Calculated properties

1. GaLiSi in F-43m: a learned potential, on a structure that the potential relaxed and DFT didn't equilibrium volume V0 from ML force field relaxation only (no DFT relaxation) 16.77 A^3/atom, E_f (MLIP energy and geometry, not DFT-relaxed) -0.220 eV/atom, ΔE_MLIP vs. competing phases (MLIP-relaxed, not DFT-relaxed) 5 meV atom⁻¹ [measured: volume = 18.83 Å³/atom (diffraction)]
2. AlCs3O3 in P21/c: a learned potential, on a structure that the potential relaxed and DFT didn't equilibrium volume V0 from ML force field relaxation only (no DFT relaxation) 22.37 A^3/atom, E_f (MLIP energy and geometry, not DFT-relaxed) -2.194 eV/atom, ΔE_MLIP vs. competing phases (MLIP-relaxed, not DFT-relaxed) -11 meV atom⁻¹